First-principles data

## 3R-zirconium dichloride (R3m)
HSE06 results
c-axis lattice parameter: 22.389 angstrom
measured: a = 3.382, c = 19.378 Å (3-layer polytype, single crystal, single-crystal X-ray diffraction)

## ZrSeS (P3m1)
r2SCAN results
c-axis lattice parameter: 6.263 angstrom

## ThOS (P4/nmm)
r2SCAN results
c-axis lattice parameter: 6.775 angstrom
measured: a = 3.96, c = 6.75 Å (PbFCl type)

## calcite-type nickel carbonate
r2SCAN results
c-axis lattice parameter: 14.653 angstrom
measured: a = 4.598, c = 14.723 Å (calcite type, 299 K, X-ray diffraction)

## Fe$_2$BP$_3$O$_{12}$ (P6$_3$/m)
PBEsol results
c-axis lattice parameter: 7.440 angstrom
measured: a = 8.031, c = 7.409 Å (293 K, diffraction)

## K3B6O10Br (R3m)
r2SCAN results
c-axis lattice parameter: 8.856 angstrom
measured: a = 10.115, c = 8.859 Å (single crystal)

## SnP$_2$S$_6$ (R3)
r2SCAN results
c-axis lattice parameter: 20.291 angstrom
measured: a = 5.999, c = 19.424 Å (layered rhombohedral R3, hexagonal setting)

## hexagonal MnPtGa (P6$_3$/mmc)
PBEsol results
c-axis lattice parameter: 5.399 angstrom
measured: a = 4.328, c = 5.576 Å (diffraction)

## Zr$_5$Pb$_3$ (P6$_3$/mcm)
r2SCAN results
c-axis lattice parameter: 5.865 angstrom
measured: a = 8.529, c = 5.864 Å (D8_8)

## AlB2-type chromium diboride
r2SCAN results
c-axis lattice parameter: 3.086 angstrom
measured: a = 2.972, c = 3.069 Å (polycrystal, X-ray diffraction)

## tetragonal barium carbide (I4/mmm)
PBE results
c-axis lattice parameter: 7.237 angstrom
measured: a = 4.4, c = 7.06 Å (C11 type)

## 2H-SnS2 (P-3m1)
PBE results
c-axis lattice parameter: 6.987 angstrom
measured: a = 3.65, c = 5.9 Å (1T layered)